Benchmark for C6H2O2NBr3 (C2/c)

Volume. Calculations give 15.78 Å³/atom with r²SCAN+D4. Measurements give 16.36 Å³/atom (297 K, diffraction).